Simulation summary

When Ca₅Mg (112̄0) (P6̄m2, #187) (5.7-Å-thick slab) is calculated with r2SCAN+D3(BJ)-ATM, the E_surf is 0.59 J/m².
We ran r2SCAN on Cd4HgO5 (C2/m) and found that its lattice parameter along the a axis is 11.12 Å, its b-axis length is 3.349 Å, its cell length c is 8.217 Å, its density is 9.123 g/cc, its mean NN distance is 2.345 Å and its lattice angle β of the conventional cell is 119.7 °.
When a neutral francium vacancy in F₆Fr₂Ru (P3̄m1, #164) (27-atom supercell, referenced to the pure elements) is calculated with r2SCAN (remark: doubtful: the reference from which the result counts may be unsound), the formation energy E_f is 3.79 eV.
We ran HSE12 on a neutral indium vacancy (site 7 of 8) in As₃In₈N₅ (P3m1, #156) (48 atoms per supercell) (remark: doubtful) and found that its average DOS within approximately ±0.4 eV of the Fermi level is 0.080 states/eV per atom.
When IrSi₃Y (I4mm, #107) is calculated with PBEsol, the average DOS within approximately ±0.2 eV of the Fermi level is 0.291 states/eV per atom.
When the (110) surface of TiMnRhGe (F-43m) (8.4 Å film) is calculated with PBEsol+SOC, the magnetization M is 0.30 Bohr magnetons per atom.
We ran r2SCAN on GeS₂Sc₃ (001) (Immm, #71) (22.3-Å-thick slab) and found that its average DOS within approximately ±0.2 eV of the Fermi level is 0.331 states/eV per atom.
When H₆PtRb₂ (110) (Fm3̄m, #225) (11.9-Å-thick slab) is calculated with PBEsol, the CBM depth below vacuum is 1.63 eV.
When a (001)-oriented film of BaBi₂Sn (approximately 9 Å thick, indexed in the ordered unit cell, with P on the outermost Bi sites) is calculated with PBEsol (remark: doubtful: the cells may differ in a second way, such as a distortion that only some of them made, so their differences needn't come from the stated change), the average DOS within approximately ±0.2 eV of the Fermi level is 0.613 states/eV per atom.
We ran SCAN on an osmium-on-rhenium substitution (site 2 of 3) in Cs₄Re₆Se₁₃ (C2/c, #15) (1 out of 12) and found that its total spin moment ms of the cell is 1 Bohr magnetons and its highest spin moment of any atom is 0.264 Bohr magnetons.
When neutral antisite cobalt on the antimony sublattice in CoO₆Sb₂ (P3̄1m, #162) (27 atoms per supercell) is calculated with WC (remark: not the ground state), the calculated HOMO-LUMO gap is 0.000 eV.
We ran SevenNet-l3i5 (machine-learned potential) on C14 Mn₂Nb and found that its atomic volume is 13.3 Å³ per atom.
When CdMgO₂ (Pmmn, #59) is calculated with HSE06, the ΔHf is -1.85 eV/atom.
When ilmenite-type MgO₃Ti is calculated with PBEsol+U, the atomic volume is 10.4 Å³ per atom. Measurements on it find a volume of 10.25 Å³/atom (diffraction).
We ran PBEsol+DMFT on Fe₄MnNi₄Pd (P4mm, #99) and found that its largest local d moment surviving at long times in the paramagnet is 3.295 Bohr magnetons and its max. d-shell μ_inst is 3.502 Bohr magnetons.
We ran PBEsol on a potassium-on-rubidium substitution in ClIRb (P1̄, #2) (1 out of 10) and found that its energy of substitution is 0.06 eV.
When CoFe₈Pt₂Rh (C2/m, #12) is calculated with PBEsol, the atomic volume is 12.3 Å³ per atom.
When AuNb₃ (Pm3̄n, #223) is calculated with r2SCAN+SOC, the average DOS within approximately ±0.4 eV of the Fermi level is 1.140 states/eV per atom.
We ran optB88-vdW on Ag₁₀CuPd₇ (P1̄, #2) (dopants on nearby sites) and found that its average DOS within approximately ±0.4 eV of the Fermi level is 0.368 states/eV per atom.
When Br₂CaClK (Cmcm, #63) is calculated with PBEsol (remark: without LO-TO splitting), the top zone-centre optical mode is 237 cm⁻¹.
We ran HSE06 on a cobalt-on-palladium substitution in InMgPdTi (P4mm, #99) (25% Co substitution) and found that its average DOS within approximately ±0.4 eV of the Fermi level is 0.411 states/eV per atom.
We ran r2SCAN on Nb4RhPt3 (P4/mmm) and found that its ΔHf is -0.64 eV/atom.
When GeMoRu (112̄0) (P6̄m2, #187) (10.5-Å-thick slab) is calculated with PBEsol, the average DOS within approximately ±0.2 eV of the Fermi level is 0.757 states/eV per atom.
We ran r2SCAN+D3(BJ) on neutral interstitial oxygen in Nb₂PtSe₆ (C2/m, #12) (27 atoms per supercell) and found that its average DOS within approximately ±0.4 eV of the Fermi level is 0.201 states/eV per atom.
We ran PBEsol on CuMgP (F4̄3m, #216) and found that its elastic stiffness constant C44 is 41.89 GPa, its ν_VRH is 0.297, its isotropic aggregate VP is 5.912 km/s, its S-wave velocity of the polycrystalline material is 3.175 km/s and its ΘD (elastic) is 418.3 K.
When F₆MoSr (Fm3̄m, #225) is calculated with PBEsol, the average DOS within approximately ±0.2 eV of the Fermi level is 0.960 states/eV per atom, the spin polarization near EF is 100 %, the Hill-averaged shear modulus GH is 18.57 GPa, the E_VRH is 49.82 GPa, the elastic stiffness constant C11 is 137.1 GPa and the elastic stiffness constant C12 is 10.07 GPa.
When the (10-10) surface of Mg2Ga (R32) (9.2 Å film) is calculated with PBEsol, the E_surf is 0.75 J/m².
When a neutral fluorine vacancy in F₆KNaTi (P312, #149) (27 atoms per supercell) is calculated with HSE03, the calculated widest DOS gap near the Fermi level EF is 5.374 eV, the calculated HOMO-LUMO gap is 0.541 eV, the total spin moment ms of the cell is 1 Bohr magnetons and the highest spin moment of any atom is 0.744 Bohr magnetons.
We ran SevenNet-0 (machine-learned potential) on a neutral aluminum vacancy (site 2 of 3) in Ag₃Al₄AuSr₂ (P4̄m2, #115) (30-atom supercell, referenced to the pure elements) and found that its formation energy E_f is 0.79 eV.
We ran PBEsol on an iron-on-chromium substitution in CrGaTa (C2/m, #12) (1 out of 12) and found that its average DOS within approximately ±0.4 eV of the Fermi level is 0.782 states/eV per atom, its spin polarization near EF is 0.97 %, its total spin moment ms of the cell is 0.977 Bohr magnetons and its highest spin moment of any atom is 0.944 Bohr magnetons.
We ran r2SCAN+D4 on Ag₂O₃S (001) (P2₁/c, #14) (14.1-Å-thick slab) and found that its calculated direct band gap is 2.991 eV. As measured, bulk Ag2O3S (P21/c) has an optical gap of 3.31 eV (powder, UV-vis diffuse reflectance).
We ran PBEsol on neutral antisite germanium on the magnesium sublattice in Ge₂LaMgRu₂ (P4mm, #99) (24 atoms per supercell) and found that its average DOS within approximately ±0.4 eV of the Fermi level is 0.479 states/eV per atom.